Calculated properties

[MACE-MPA-0 (machine-learned potential)] PbS2Sn in R-3m: volume = 26 Å³/atom
[PBE+rVV10L] As2CdRbY in Cmc21, (010) face, film 7.5 angstroms in thickness (remark: doubtful: it includes the strain energy of another functional's geometry): surface energy = 1.0 J/m2
[PET-OMat-S+D3(BJ) (machine-learned potential)] HgTe (mercury telluride) in F-43m: volume = 35 Å³/atom [experiment: volume 33.70 Å³/atom (diffraction)]
[DFT (PBEsol)] CGeSi2 in R3m, (11-20) face, film 5.1 angstroms in thickness: density of states within about 0.2 eV of the Fermi level = 0.305 states/eV per atom